MgTi2O2(PO4)2 (P21/c): theory against experiment

Band gap. In the lab it is 3.37 eV (powder, diffuse reflectance). Calculations give 3.69 eV with r²SCAN+rVV10, 3.80 eV with r²SCAN+U, 3.69 eV with r2SCAN, 3.19 eV with PBE, 6.29 eV with r²SCAN0, 6.02 eV with GW (G₀W₀@r²SCAN), 3.24 eV with PBEsol and 5.08 eV with HSE06.